Calculated properties

SevenNet-0+D3(BJ) (machine-learned potential) run on triclinic HfTiCl8 (hafnium titanium chloride) (P-1, #2) finished: GH = 7.05 GPa, E_VRH = 17.90 GPa, ω_max(Γ) of the simulation cell = 392.6 cm^-1, ν_VRH = 0.269
r2SCAN+D3(BJ) run on BaSrHfTiO6 (Pmm2) finished: GH = 100.1 GPa, E_VRH = 248.6 GPa, ω_max(Γ) of the simulation cell = 803.7 cm^-1, ν_VRH = 0.242, polycrystalline P-wave velocity = 6.557 km/s, polycrystalline transverse sound velocity = 3.826 km/s
SevenNet-0 (machine-learned potential) run on rhombohedral In2AlGaO6 (indium aluminum gallium oxide) (R3, #146) finished: GH = 67.84 GPa, E_VRH = 177.8 GPa, ω_max(Γ) of the simulation cell = 626.1 cm^-1, mixing energy relative to InAlO3 and InGaO3 in the R3c structure = 1.544 meV/atom, ν_VRH = 0.310, polycrystalline P-wave velocity = 6.237 km/s
DFT-PBEsol run on orthorhombic CdMg2ZnO4 (cadmium magnesium zinc oxide) (Amm2, #38) finished: GH = 27.77 GPa, E_VRH = 76.92 GPa, ω_max(Γ) of the simulation cell = 589.9 cm^-1, mixing energy relative to CdZn3O4 and CdMg3O4 in the Amm2 structure = 0.225 meV/atom, ν_VRH = 0.385, polycrystalline P-wave velocity = 5.763 km/s
MACE-MPA-0 (machine-learned potential) run on monoclinic Fe2CoPt2Mn2Ni (C2/m, #12) finished: GH = 82.72 GPa, E_VRH = 214.0 GPa, ω_max(Γ) of the simulation cell = 263.5 cm^-1, mixing energy relative to Fe2CoPt2Ni3 and Fe2CoPt2Mn3 in the C2/m structure = -2.985 meV/atom
DFT (LDA) run on B1 zinc oxide finished: GH = 94.60 GPa, E_VRH = 248.5 GPa, elastic tensor component C11 = 336.5 GPa, elastic tensor component C12 = 164.8 GPa, elastic tensor component C44 = 101.0 GPa, ν_VRH = 0.314; vs experiment: ZnO (P63mc): shear modulus 45.6 GPa (ceramic, pore-free), Young's modulus 123.5 GPa (ceramic, pore-free), Poisson's ratio 0.358 (single crystal)
DFT-PBE run on silicon (Si) finished: GH = 65.38 GPa, E_VRH = 157.2 GPa, elastic tensor component C11 = 155.4 GPa, elastic tensor component C12 = 54.22 GPa, elastic tensor component C44 = 77.64 GPa, ν_VRH = 0.202; vs experiment: shear modulus 65 GPa (single crystal, approximate), Young's modulus 160 GPa (300 K, nominal value), C11 166 GPa (diamond, ultrasonic wave propagation), C12 63.94 GPa (diamond, single crystal), C44 79 GPa (A4 (diamond), single crystal), Poisson's ratio 0.27 (298 K)
PET-OMAD-S+D3(BJ) (machine-learned potential) run on orthorhombic CsRbPdBrCl5 (Imm2, #44) finished: GH = 10.24 GPa, E_VRH = 25.66 GPa, ω_max(Γ) of the simulation cell = 339.7 cm^-1, mixing energy relative to CsRbPdCl6 and CsRbPdBr6 in the F-43m structure = 2.356 meV/atom, ν_VRH = 0.253, polycrystalline P-wave velocity = 2.747 km/s
SevenNet-0 (machine-learned potential) run on tetragonal FePtGa2 intermetallic (P4/mmm, #123) finished: GH = 31.39 GPa, E_VRH = 86.18 GPa, elastic tensor component C11 = 131.5 GPa, elastic tensor component C12 = 93.29 GPa, elastic tensor component C13 = 107.6 GPa, elastic tensor component C33 = 142.7 GPa
PET-OMat-S (machine-learned potential) run on monoclinic AgCuNiSn intermetallic (Pm, #6) finished: GH = 29.32 GPa, E_VRH = 80.51 GPa, ν_VRH = 0.373
DFT (LDA) run on zinc-blende GaP (F-43m) finished: GH = 54.68 GPa, E_VRH = 135.8 GPa, elastic tensor component C11 = 139.1 GPa, elastic tensor component C12 = 61.84 GPa, elastic tensor component C44 = 69.04 GPa, ν_VRH = 0.242; vs experiment: shear modulus 58 GPa (zincblende, isotropic polycrystal average), Young's modulus 140 GPa, C11 141.2 GPa (cubic ZnS structure), C12 62.53 GPa (zincblende, single crystal, 300 K, n-type, 1-8e16 cm-3), C44 70.5 GPa (cubic, single crystal), Poisson's ratio 0.244 (isotropic average of measured elastic constants)
PET-OMat-S (machine-learned potential) run on orthorhombic TaNb2CN2 (Imm2, #44) finished: GH = 147.3 GPa, E_VRH = 378.0 GPa, ν_VRH = 0.283, polycrystalline P-wave velocity = 6.961 km/s, polycrystalline transverse sound velocity = 3.826 km/s, θD from the mean sound velocity = 567.7 K
PET-OMat-S (machine-learned potential) run on Nb2WV3C3 (R3) finished: GH = 97.35 GPa, E_VRH = 255.0 GPa, ω_max(Γ) of the simulation cell = 680.2 cm^-1, mixing energy relative to NbVC and WVC in the P3m1 structure = -8.970 meV/atom, ν_VRH = 0.310, polycrystalline P-wave velocity = 6.499 km/s
PET-OMat-S (machine-learned potential) run on monoclinic Al5PSbAs3 (Cm, #8) finished: GH = 38.52 GPa, E_VRH = 96.57 GPa, ω_max(Γ) of the simulation cell = 407.4 cm^-1, mixing energy relative to Al5PAs4 and Al5PSb4 in the Imm2 structure = 12.56 meV/atom, ν_VRH = 0.253, Vickers hardness (empirical model) = 5.817 GPa
PET-MAD-S 1.6+D3(BJ) (machine-learned potential) run on monoclinic Al2B3As4P (Cm, #8) finished: GH = 74.27 GPa, E_VRH = 179.2 GPa, ω_max(Γ) of the simulation cell = 663.2 cm^-1, mixing energy relative to Al2B3P5 and Al2B3As5 in the Cm structure = 16.04 meV/atom, ν_VRH = 0.206, Vickers hardness (empirical model) = 11.21 GPa
SevenNet-0 (machine-learned potential) run on tetragonal Rb4F2BrCl (P4/m, #83) finished: GH = 4.89 GPa, E_VRH = 13.18 GPa, ω_max(Γ) of the simulation cell = 218.3 cm^-1